Simulation summary

LDA gives Al2Ga2InSb5 (11-20) (R3m, no. 160) (thickness t = 4.5 Å) a theoretical energy gap of 1.14 eV.
HSE06 predicts that Bi2Te3 (R-3m, no. 166) has a theoretical energy gap of 0.55 eV. Measurements on it find a band gap of 0.15 eV (tellurobismuthite).
PBE gives the (100) surface of Nb2CN (C2/m) (6.7 Å film) a theoretical energy gap of 0.00 eV.
HSE06 gives an atomically thin sheet of As3Sb3Se4Te5 a theoretical energy gap of 0.91 eV.
LDA gives the (010) surface of monoclinic ZrO2 (P21/c) (10.5 Å film) a theoretical energy gap of 2.15 eV. Measurements on bulk ZrO2 (monoclinic, P21/c) find a band gap of 5.83 eV (direct).
HSE06@PBE predicts that C2Cs2Pd (P-3m1, no. 164) has a theoretical energy gap of 2.74 eV.
HSE06 gives I-Cu2S4W a theoretical energy gap of 2.21 eV. In experiments on Cu2S4W (I-42m), the optical gap is 2.1 eV (roughly, at an unstated temperature, by diffuse reflectance, on a powder).
PBE0@PBE gives rocksalt OZn (Fm-3m, no. 225) a theoretical energy gap of 3.19 eV. Measurements on OZn (hexagonal, P63mc) find a band gap of 3.3 eV.
r2SCAN+D3(BJ)-ATM predicts that CCaFKO3 (11-20) (P-6m2, no. 187) (thickness t = 12.9 Å) has a theoretical energy gap of 4.70 eV.
HSE06@PBE gives AlGaInP3 (010) (Cm, no. 8) (thickness t = 6.0 Å) a theoretical energy gap of 1.35 eV.
HSE06@PBE predicts that defect chalcopyrite Ga2Te4Zn has a theoretical energy gap of 1.80 eV. In the lab, it shows a band gap of 1.35 eV (defect chalcopyrite, 298 K, structure uncertain).
LDA gives the (010) surface of Li2TaNbN4 (C2/m) (4.6 Å film) a theoretical energy gap of 0.00 eV.
PBEsol predicts that SeSn5Te4 (11-20) (R-3m, no. 166) (thickness t = 4.4 Å) has a theoretical energy gap of 0.84 eV.
r2SCAN gives C3CaCd2N6 (C2/m, no. 12) a theoretical energy gap of 3.05 eV.
r2SCAN+rVV10 predicts that an atomically thin sheet of GeSe4Sn (P2/m, no. 10) (2-layer stack) has a theoretical energy gap of 0.32 eV.
SCAN gives chalcopyrite CuInS2 (I-42d) a theoretical energy gap of 0.33 eV. In experiments on it, the band gap is 1.55 eV (bulk).
PBE0 gives sulvanite-type Cu3TaTe4 a theoretical energy gap of 2.56 eV.
HSE06 predicts that Sb4SeTe5 (C2/m) (remark: doubtful: the step to a band edge, which was taken from another method's bands, may not hold here) has a theoretical energy gap of 0.00 eV.
HSE06+D3(BJ) gives the (010) surface of LiAsSe2 (Cc) (13.5 Å film) a theoretical energy gap of 1.10 eV. When bulk LiAsSe2 (Cc) is measured, the optical gap is 1.06 eV (at an unstated temperature).
PBEsol predicts that Al2PN (P-4m2) has a theoretical energy gap of 0.00 eV.
r2SCAN gives the (0001) surface of InCu3O2 (R-3m) (13.0 Å film) a theoretical energy gap of 0.41 eV.
LDA predicts that the (110) surface of Li2PdGa (F-43m) (10.6 Å film) has a theoretical energy gap of 0.00 eV.
HSE06@PBE gives CN4Si2 (010) (P2_1/m, no. 11) (thickness t = 4.1 Å) a theoretical energy gap of 2.00 eV.
PBE0 predicts that O4SiZn2 (Pbam, no. 55) has a theoretical energy gap of 5.04 eV. In the lab, O4SiZn2 (willemite, R-3) shows a band gap of 5.4 eV.